CsSbF6 (space group R-3) was studied in HSE06 (remark: or more), where its HSE06 minimum direct CB1–CB2 splitting near the CBM equals 3 eV.

Al10Ru2Th (space group Cmcm) was studied in r2SCAN, where its modulus of elasticity in shear equals 88 GPa and its Young's modulus of elasticity equals 214 GPa.

CaRu2Si2 (space group I4/mmm) was studied in r2SCAN, where its electron–phonon coupling constant times mean square phonon energy in r2SCAN equals 136 meV² and its ω_log (r2SCAN) equals 22.2 meV.

Within PBEsol, CdMgP4Sn2 (space group I-4) (temperature: 300) is found to have a κL along the c axis at room temperature from the phonon BTE with PBEsol of 12.71 W/(m·K).

Within a fit to the RPA's screening (on r2SCAN's bands), Cu2MgSiTeSe3 (space group Cm) is found to have a screening wave vector of 1.20 Å⁻¹.

ErI6Na3 (space group C2) was studied in r2SCAN+rVV10, where its modulus of elasticity in shear equals 8 GPa and its Young's modulus of elasticity equals 21 GPa.

MnNiSi2 (space group P2_1) was studied in r2SCAN, where its modulus of elasticity in shear equals 110 GPa and its Young's modulus of elasticity equals 276 GPa.

Within r2SCANh, LaPaSe4 (space group R-3m) is found to have a static relative permittivity of 19.7.

Within r2SCAN+U, the (130) surface of Na4Ni3Sb2O10 (space group C2/m) is found to have a surface energy σ of 1.02 J/m^2.

Within r2SCAN, Au5ZnIn (space group Cmcm) is found to have a mass density of 15.24 g/cm³, a ΔE vs. competing phases of 23 meV per atom, a cohesive energy of 3.14 eV/atom and a total DOS at the Fermi energy of 0.25 per eV per atom.

a (1 0 1)-oriented Ga2MgTe4 surface (space group I-4) was studied in r2SCAN+rVV10 (remark: may be polar), where its surface energy σ equals 0.50 J/m^2.

cubic Na3PSe4 (space group I-43m) was studied in the Bethe-Salpeter equation for an X-ray absorption spectrum (on r2SCAN's bands), where its X-ray absorption cross section at the first maximum of the phosphorus K edge from the Bethe–Salpeter equation equals 1.11 Mb.

Within r2SCAN+rVV10, Hf3Zn5 (space group Cmmm) is found to have a mass density of 10.74 g/cm³, a ΔE vs. competing phases of 105 meV per atom, a cohesive energy of 3.74 eV/atom and a total DOS at the Fermi energy of 0.40 per eV per atom.

Within r2SCAN+rVV10, a (1 1 0)-oriented N6Sr5Ti2 surface (space group C2/c) is found to have a surface energy σ of 1.11 J/m^2.

CaNb2Tc3 (space group P4/mmm) was studied in PBEsol, where its mass density equals 8.41 g/cm³, its ΔE vs. competing phases equals 283 meV per atom and its total DOS at the Fermi energy equals 1.36 per eV per atom.

GeTi2 (space group P-62m) was studied in r2SCAN+rVV10, where its median-to-maximum ratio of the plasma frequencies along the three principal axes equals 0.42, its solar absorption efficiency of a flat surface equals 45 %, its visible light transmittance of a film 10 nm thick equals 33 %, its plasmonic figure of merit −ε′/ε″ at 633 nm equals 0.30, its reflectivity at 633 nm equals 57 % and its ΔR between polarizations at 633 nm equals 6 points.

Within r2SCAN, AgBCd2S4 (space group Pmn2_1) is found to have an E_f of -0.57 eV/atom.

Within r2SCAN, a (3 1 -1)-oriented BePSbSi surface (space group Cc) (remark: may be polar) is found to have a surface energy σ of 1.00 J/m^2.

Within r2SCAN, the (11-22) surface of NiAs-type AlP (space group P63/mmc) is found to have a surface energy σ of 0.78 J/m^2.

Within r2SCAN, Al3CZr5 (space group P6_3/mcm) is found to have a modulus of elasticity in shear of 69 GPa and a Young's modulus of elasticity of 171 GPa.

GaO6Y3 (space group Cmc2_1) was studied in an independent-particle absorption spectrum (r2SCAN, shifted to HSE06's gap), where its theoretical absorption onset relative to the band gap equals 0.25 eV, its birefringence Δn at 589 nm equals 0.035 and its refractive index at 589 nm equals 1.94.

Within r2SCAN+rVV10, BaIn2O4 (space group Pnma) is found to have a lowest optical phonon frequency of 59 1/cm, a max. Gamma-point phonon frequency (incl. LO/TO splitting) of 560 1/cm, a combined spectral width of the hyperbolic regions of 150 1/cm and a lowest IR-active phonon frequency of 89 1/cm.

Within r2SCAN+U with the gap of HSE06, with independent particles, N2O3Ti3 (space group Cmcm) is found to have a film k at 365 nm of 0.33 and a 365 nm refractive index (RI) of the film of 3.35.

Si2TiZr (space group Pmn2_1) was studied in r2SCAN, where its net magnetic moment μ equals 0.00 μB/atom.

Cu2GaS3 (space group Cc) was studied in r2SCAN, where its thermal-conductivity-weighted median phonon mean free path at room temperature from r2SCAN BTE calculations equals 247.1 nm and its four-phonon (4ph) share of scattering among the phonons responsible for heat transport at room temperature from the Peierls–Boltzmann equation in r2SCAN equals 14.8 %.

As measured, LuO3V (Pnma) has an ordered moment of 1.2 μB (single crystal, for V, single-crystal neutron diffraction and spherical neutron polarimetry). LuO3V perovskite was studied in r2SCAN, where its max. atomic moment equals 1.50 μB, its saturation magnetization equals 0.43 T and its lowest energy among non-FM spin configurations, referenced to FM equals 7 meV per magnetic atom.

Ge2Pt7Sn (space group I4/mmm) was studied in r2SCAN, where its average volume per atom equals 16.4 Å³ per atom.

Within r2SCAN, AlGePt (space group F-43m) is found to have a mass density of 9.40 g/cm³, a ΔE vs. competing phases of 55 meV per atom, a cohesive energy of 5.07 eV/atom and a total DOS at the Fermi energy of 0.34 per eV per atom.

Within Boltzmann equation in the hybrid HSE06, Mg2InSbN4 (space group Pmn21) is found to have a HSE06 BTE fraction of phonon thermal conductivity arising from intermode tunneling at room temperature of 0.22 %, a κL,max/κL,min at room temperature (HSE06, BTE) of 1.60, a lowest principal lattice thermal conductivity κ_lat at room temperature with the HSE06 hybrid functional of 39.1 W/(m·K), an avg. phonon linewidth/frequency (300 K, BTE, HSE06) of 0.42 % and an average κL at room temperature (HSE06, BTE) of 50.53 W/(m·K).

Within AMSET without the carriers' screening of phonons (r2SCAN's bands fitted to HSE06's, with spin-orbit coupling), orthorhombic InLaO3 is found to have an AMSET-calculated electron mobility μe at 900 K of 7 cm² V⁻¹ s⁻¹, an n-type PF_max at 900 K calculated with AMSET of 2.3 μW/(cm K²), a thermoelectric power from AMSET for 10¹⁹ electrons/cm³ at 900 K of -317 μV/K, a peak n-type ZT at 900 K with an assumed lattice thermal conductivity of 0.17, a second-best-axis μn at 900 K computed with AMSET of 7 cm² V⁻¹ s⁻¹ and a polar optical phonon scattering rate of electrons in the pure crystal at 900 K of 522.3 per ps.

YHf3N4 (space group C2/m) was studied in Meep, on r2SCAN, where its 365 nm extinction ratio as a wire-grid polarizer equals 3.3 dB and its wire-grid transmittance T at λ = 365 nm equals 68 %.

Mg2Pd3Sc3 (space group P6_3/mcm) was studied in r2SCAN, where its line resistivity at 8 nm linewidth and 300 K (square cross-section, r2SCAN with any spin-orbit coupling correction) equals 75.4 μΩ-cm, its Drude momentum relaxation time of electrons at room temperature in r2SCAN, with any spin-orbit coupling correction included equals 7.8 fs, its phonon-limited resistivity at 77 K from the Ziman formula (r2SCAN, including any spin-orbit correction) equals 13.13 μΩ-cm, its unscreened plasma frequency (r2SCAN, spin-orbit corrected where applicable) equals 2.95 eV, its (1/ρ)(dρ/dT) of the phonon-limited resistivity at room temperature in r2SCAN with any SOC correction equals 0.354 % per K and its resistivity anisotropy ρ_max/ρ_min (r2SCAN, with any spin-orbit correction) equals 1.31.